Calculated properties

Calculations on monoclinic Co<sub>3</sub>NiC<sub>2</sub> in Pm, no. 6 (ε<sub>biax</sub> = +1.2% in the (001) plane) with DFT-PBEsol yield a longest Ni bond length in the first coordination shell of 1.940 Å and an ε<sub>zz</sub> (z normal to the (001) plane) of -1.445 %.
Calculations on monoclinic ordered W<sub>0.75</sub>Mo<sub>0.25</sub>S<sub>0.5</sub>Te<sub>1.5</sub> in Pm, no. 6 (4 GPa) with PBE+D3(BJ) yield an average volume per atom of 22 Å³ per atom.
With MACE-MPA-0 (machine-learned potential), we obtain for cubic PdAuAgIn in F-43m, no. 216 ((111) biaxial strain, ε<sub>∥</sub> = +1.5%, ε<sub>⊥</sub> = 0) a total energy per atom referenced to zero strain of 5.674 meV per atom and a mean in-plane stress (negative in compression) of 3.185 GPa.
With DFT-PBE, we obtain for rhombohedral Pb<sub>6</sub>SnSe<sub>7</sub> in R-3, no. 148 an arithmetic mean of the Voigt and Reuss shear moduli of 28.88 GPa, a Hill Young's modulus E<sub>H</sub> of 71.97 GPa, an elastic constant C<sub>11</sub> of 83.64 GPa, an elastic constant C<sub>12</sub> of 23.21 GPa, an elastic constant C<sub>13</sub> of 34.72 GPa and an elastic constant C<sub>33</sub> of 72.17 GPa.
Calculations on tetragonal ordered Ta<sub>0.5</sub>Nb<sub>0.5</sub>Ru<sub>3</sub> in P4/mmm, no. 123 with PET-MAD-S 1.6 (machine-learned potential) yield a bulk modulus of 241 GPa.
With PET-OMat-S (machine-learned potential), we obtain for MgZnO2 in P-4m2 (+1.5% biaxial strain in the (001) plane) an average volume per atom of 12 Å³ per atom.
With DFT-PBE, we obtain for Ba2ScTaO6 in P4/mmm an arithmetic mean of the Voigt and Reuss shear moduli of 92.51 GPa, a Hill Young's modulus E<sub>H</sub> of 228.6 GPa, an elastic constant C<sub>11</sub> of 299.2 GPa, an elastic constant C<sub>12</sub> of 83.70 GPa and an elastic constant C<sub>13</sub> of 75.80 GPa.
Calculations on InAl4N5 in R-3m (-1.5% biaxial strain in the (0001) plane) with DFT-PBEsol yield a lowest ω<sub>opt</sub>(Γ) (< 0 if imaginary) of 119.6 cm^-1, an ε<sub>∞</sub> (isotropic average) of 5.896, a polarization-averaged long-wavelength refractive index of 2.428 and a signed birefringence (n<sub>ε</sub> − n<sub>ω</sub>) of 0.088. In experiments on Al0.8In0.2N (alloy, P63mc), the electronic permittivity is 4.57 (film, in the basal plane, 300 K, spectroscopic ellipsometry) and the size of the birefringence is 0.068 (film, at 413 nm, optically positive, spectroscopic ellipsometry).
Calculations on Fe5Ni in R-3m (-0.8% biaxial strain in the (11-20) plane) with MACE-MPA-0 (machine-learned potential) yield a total energy per atom referenced to zero strain of 0.112 meV per atom and a mean in-plane stress (negative in compression) of -0.189 GPa.
With DFT-r2SCAN, we obtain for rock salt NaF in Fm-3m, no. 225 a calculated minimum direct energy gap of 7.366 eV. Experimentally, it has a band gap of 11.6 eV (NaCl structure).
Calculations on h-BN in P6<sub>3</sub>/mmc, no. 194 (ε<sub>biax</sub> = -3% in the (0001) plane) with GFN1-xTB (tight binding) yield an average volume per atom of 9 Å³ per atom. Measurements on unstrained BN (P63/mmc) find a volume of 9.04 Å³/atom (diffraction).
With DFT-PBEsol, we obtain for rhombohedral ordered Zn<sub>0.5</sub>Cd<sub>0.5</sub>Ga<sub>0.5</sub>Al<sub>1.5</sub>O<sub>4</sub> in R3m, no. 160 (ε<sub>biax</sub> = -1.5% in the (0001) plane) a lowest ω<sub>opt</sub>(Γ) (< 0 if imaginary) of 148.4 cm^-1.